First-principles data

MACE-MPA-0+D3(BJ) (machine-learned potential) run on MoWSnS6 (Cm), two-dimensional (2D) nanosheet, 2 monolayers finished: cleavage energy = 0.5 J/m²
r²SCAN run on BiPu2Sb (P4/mmm) finished: volume = 33 Å³ per atom
PBE0+SOC run on kesterite-type ZnCu2GeTe4 (remark: doubtful) finished: calculated widest gap near the Fermi level = 1.091 eV
r²SCAN run on Y3Si2 (P4/mbm) finished: lattice constant a = 7.496 Å, lattice constant c = 4.245 Å
GGA-PBEsol run on NbTa2CN2 (P3m1) finished: volume = 11 Å³ per atom
GGA-PBEsol run on Ga2IrBa (P63/mmc), (10-10) face, 11.1 Å thick finished: surface energy = 1.0 J/m²
r²SCAN run on InSbSe, Pb substituting for Sb (site 2 of 2) in a sheet, 1 in 12 finished: lattice constant a = 4.109 Å, lattice constant b = 6.854 Å, height between the outermost atoms = 4.674 Å, mean distance from the doped site to its 3 nearest neighbours = 2.979 Å, change in area per atom = 0.221 %
N12 run on Sr2Sb (I4/mmm), Ga substituting for Sb, 1 in 10 (remark: doubtful: the moment doesn't fit the electron count, so bands are partly filled on this k-mesh) finished: net spin moment of the cell = 0.920 μB, largest spin moment on one atom = 0.015 μB
GAM run on Zn6CdO7 (C2), neutral missing O atom (VO) (site 2 of 4), 28-atom supercell, elemental reference states (remark: doubtful: it includes the strain energy of another functional's geometry) finished: defect formation energy = 3.2 eV
r²SCAN run on Cu4Ag3InCo2 (Amm2) finished: net moment = 0.3 μB per atom
r2SCAN+rVV10 run on Ga4Ni3Sr3 (R3m), (11-20) face, 15.4 Å thick (remark: doubtful: it includes the strain energy of another functional's geometry) finished: surface energy = 1.2 J/m²
GGA-PBEsol run on MgRuNiGa (F-43m), neutral Ni vacancy, 32-atom cell finished: density of states within about 0.4 eV of the Fermi level = 0.508 states/eV per atom
DFT-LDA run on Ni4Ir (I4/m), (110) face, 11.9 Å thick (remark: doubtful) finished: work function = 4.6 eV
PBEsol+SOC run on MnRb3H5 (I4/mcm) (remark: not the ground state) finished: largest spin moment on one atom = 4.124 μB, largest orbital moment on one atom, in size = 0.000 μB
r²SCAN run on cerium(IV) orthosilicate (CeSiO4) (I41/amd) finished: volume = 13 Å³ per atom [measured: volume 12.49 Å³/atom (diffraction)]
GGA-PBEsol run on CuPt3Sc3Ge2 (P-62m) finished: elastic constant C33 = 198.7 GPa, elastic constant C44 = 72.21 GPa, Poisson's ratio (Hill average) = 0.313, longitudinal speed of sound in a polycrystal = 4.850 km/s, transverse speed of sound in a polycrystal = 2.530 km/s, elastic Debye temperature = 332.3 K
r²SCAN run on LaPdAuAg (R3m) finished: lattice constant a = 4.651 Å, lattice constant c = 14.29 Å, density = 10.24 g/cm³, mean distance to the nearest neighbour = 2.831 Å, shortest distance between two atoms = 2.730 Å
optB88-vdW run on ScZr3Cu4 (P4/mmm), (110) surface, 4.5 Å film (remark: doubtful: it includes the strain energy of another functional's geometry) finished: surface energy = 1.7 J/m²
PBEsol+DMFT run on chromium tetraboride (CrB4) (Pnnm), (001) face, 4.2 Å thick finished: largest lasting moment of a d shell in the paramagnet = 1.434 μB, largest instantaneous moment of a d shell = 2.310 μB
rVV10 run on Hf3S4Se2 (P31m), two-dimensional (2D) nanosheet, 1-layer-thick film finished: energy of formation = -1.5 eV per atom
r²SCAN run on CuKFCl2 (I4/mcm), (100) face, 7.0 Å thick finished: work function = 6.6 eV
SevenNet-l3i5 (machine-learned potential) run on Sc3AlTe6 (R-3) finished: bulk modulus = 37 GPa
r2SCAN+SOC run on W3Hf3C4Si2 (P3m1) finished: density of states within about 0.4 eV of the Fermi level = 0.401 states/eV per atom
AM05 run on ZnNi2V (Cmmm) finished: density of states within about 0.4 eV of the Fermi level = 0.725 states/eV per atom